Simulation summary

LDA run on Bi2Te3, sheet finished: heat of formation = -0.14 eV atom⁻¹
GFN1-xTB (tight binding) run on rock-salt silver(I) chloride, ε_biax = -1% in the (001) plane finished: average volume per atom = 21.5 Å³/atom [observed: unstrained AgCl (Fm-3m): volume = 21.33 Å³/atom (diffraction)]
PET-OMat-S (machine-learned potential) run on NaLi6Sc (R-3m) finished: average volume per atom = 22.1 Å³/atom
r2SCAN run on tantalum arsenide (Fm3̄m, no. 225) finished: bulk modulus B0 = 166 GPa
PBE run on α-GeTe (R3m), -1.5% biaxial strain in the (11-20) plane (remark: without LO-TO splitting) finished: highest optical phonon frequency at Γ = 133 cm⁻¹ [observed: unstrained GeTe (rhombohedral, R3m): highest zone-centre phonon = 123 cm⁻¹ (A1 mode, Raman)]
GFN1-xTB (tight binding) run on molybdenum diselenide, 2D sheet, uniaxial ΔL/L0 = +2.4% along the in-plane direction orthogonal to a shortest lattice vector finished: lowest ω_opt(Γ) (< 0 if imaginary) = 136.0 cm⁻¹
PBE+D3(BJ) run on Sr₃Fe₂O₅Br₂ (I4/mmm, no. 139), (001) biaxial strain, ε∥ = +1.5%, ε⊥ = 0 (remark: not the ground state) finished: average distance from each atom to its closest neighbor = 2.322 Å, d_min(Sr–first shell) = 2.544 Å, d_max from Sr to its first coordination shell = 2.877 Å
PBEsol run on Hg₈S₅Se₃ (P3m1, no. 156), +1.6% axial strain along [0001] at fixed cross-section finished: E(ε) − E(0) = 1.817 meV per atom, axial stress under uniaxial loading (tensile positive) = 1.408 GPa
r2SCAN run on wurtzite InSb (P63mc) finished: lattice constant a = 4.624 Å, unit cell dimension c = 7.611 Å, volumetric mass density = 5.574 g/cm³, average distance from each atom to its closest neighbor = 2.837 Å, d_min(In–first shell) = 2.837 Å, d_max from In to its first coordination shell = 2.847 Å [observed: InSb (P63mc): a = 4.571, c = 7.522 Å (nanostructure, X-ray diffraction); InSb (zinc blende, F-43m): density = 5.789 g/cm³]
PBE run on Y3Sc2InN6 (P2/m), +0.75% uniaxial strain along [100] finished: average volume per atom = 13.5 Å³/atom
GFN1-xTB (tight binding) run on SnGeSi₈ (R3m, no. 160) finished: single-crystal elastic constant C44 = 32.52 GPa, Poisson's ratio (Voigt–Reuss–Hill average) = 0.293, empirically predicted hardness HV = 5.665 GPa, polycrystalline longitudinal sound velocity = 6.535 km/s, aggregate shear-wave velocity VS = 3.537 km/s, elastic Debye temperature θD = 413.0 K
PBE run on HgZn₃S₃Se (P3m1, no. 156) finished: average volume per atom = 22.5 Å³/atom
PBE run on Pt₂SiGe (Pmc2₁, no. 26), ε_biax = +1% in the (001) plane finished: average volume per atom = 16.3 Å³/atom
PBEsol run on Fe₇Co₄Ni₃ intermetallic (Pm, no. 6), shear strain of +2.25% between the [001] and [010] directions finished: magnetic moment = 1.82 Bohr magnetons per atom
HSEsol run on yttrium silver telluride YAgTe₂ (P4̄2₁m, no. 113) finished: theoretical Eg (direct) = 1.483 eV
PBEsol run on LuN (Fm-3m), -0.8% biaxial strain in the (001) plane finished: density of states within about 0.2 eV of the Fermi energy = 0.016 states/eV per atom, E(ε) − E(0) = 2.454 meV per atom, ⟨σ∥⟩ (tension positive) = -3.939 GPa